[PBEsol] NbMo (Cmmm): density of electronic states g(E) within roughly 0.2 eV on either side of the Fermi level = 0.611 states/eV per atom, mean Fermi velocity ⟨v_F⟩ = 7.826 10⁵ m/s
[PBE] Cs2Mg2SbBi (P4mm): bulk modulus K = 15 GPa
[PET-MAD-S 1.6 (machine-learned potential)] YGaN2 (R-3m): Voigt–Reuss–Hill shear modulus = 60.12 GPa, Hill-averaged Young's modulus = 162.7 GPa, elastic tensor component C11 = 327.2 GPa, elastic tensor component C12 = 138.6 GPa, elastic tensor component C13 = 94.21 GPa, elastic tensor component C33 = 351.1 GPa
[HSE06@PBE] β-BeO: calculated energy band gap = 9.07 eV; vs measured: BeO (wurtzite, P63mc): band gap = 10.6 eV
[PBEsol] MgZnPF (P-6m2): E_f = -1.32 eV per atom
[SevenNet-0 (machine-learned potential)] Sr2Ca2Bi2O (Imm2) (remark: without LO-TO splitting): highest Γ-point phonon frequency = 273 cm-1
[revPBE] AlB2-type CaGa2 (P6/mmm): calculated energy band gap = 0.00 eV
[MACE-MPA-0 (machine-learned potential)] SrPbTi2O6 (P4/mmm), -1% biaxial strain in the (001) plane: cell volume per atom = 12.3 Å^3/atom
[r²SCAN] WMoO6 (Amm2), +3% uniaxial deformation along [010], cell otherwise fixed: E_strain = 5.217 meV per atom, uniaxial stress (tension positive) = 4.306 GPa
[HSE06@PBE] BaBrI (P3m1): calculated energy band gap = 4.86 eV; vs measured: BaBrI (Pnma): optical gap = 5.3 eV (78 K)
[PBEsol] SrRuO3 (Pnma), +1.2% biaxial strain in the (100) plane: cell volume per atom = 12.0 Å^3/atom; vs measured: unstrained SrRuO3 (Pnma): volume = 12.08 Å³/atom (diffraction)
[PBE+D3(BJ)] Ge5SiP6 (Cm), -1.2% uniaxial strain along [100] (remark: doubtful: the gap is so narrow that the bands may be inverted): direction-averaged hole mass m_h (harmonic mean) = 0.224 m₀
[HSE06@PBE] ZnAl2O4 spinel (Fd-3m): calculated minimum direct energy gap = 5.915 eV
[SevenNet-0 (machine-learned potential)] Ca2HfMnBi4 (P-4m2), (001) in-plane biaxial strain of +1.5%: E_strain = 2.492 meV per atom, average in-plane stress (tensile positive) = 0.932 GPa
[GFN1-xTB (tight binding)] WSSe, two-dimensional (2D) nanosheet, uniaxial Δa/a_0 = +1%, with a the shortest lattice vector: electron band mass = 0.42 m₀
[r²SCAN] Li2CuCl3 (P-3m1), P = 9 GPa: calculated energy band gap = 3.65 eV
[MACE-MPA-0 (machine-learned potential)] ScCu2InO4 (C2/m): bulk modulus K = 118 GPa
[optB88-vdW] BaPbZr2O6 (P4/mmm) (remark: doubtful: it includes the strain energy of another functional's geometry): E_f = -3.20 eV per atom
[PW91] cinnabar-type HgTe, P = 2 GPa (remark: doubtful: the gap is so narrow that the bands may be crossed or inverted): calculated minimum direct energy gap = 0.579 eV; vs measured: HgTe (zincblende, F-43m) at ambient pressure: band gap = 0.0 eV (298 K, zero-gap, direct)
[r²SCAN] rhombohedral Bi: cell volume per atom = 36.6 Å^3/atom; vs measured: volume = 35.38 Å³/atom (diffraction)
[SevenNet-0 (machine-learned potential)] YScInN3 (C2/m), shear strain of +2.25% between the [010] and [001] directions: E_strain = 1.836 meV per atom, stress in shear = 1.985 GPa
[PBEsol] tetragonal rutile VO2: a = 4.538 Å, c-axis length = 2.804 Å, ρ = 4.771 g cm⁻³, average nearest-neighbor distance ⟨d_NN⟩ = 1.905 Å; vs measured: a = 4.554, c = 2.85 Å (VO2 (R), rutile), density = 4.65 g/cm³ (tetragonal, theoretical density)
[PBE+D3(BJ)] calcite LuBO3 (R-3c), +2% biaxial strain in the (0001) plane: cell volume per atom = 11.6 Å^3/atom; vs measured: unstrained LuBO3 (R-3c): volume = 11.31 Å³/atom (diffraction)
[RPBE] Nb4C3N (Pm-3m) (remark: doubtful): density of electronic states g(E) within roughly 0.2 eV on either side of the Fermi level = 0.400 states/eV per atom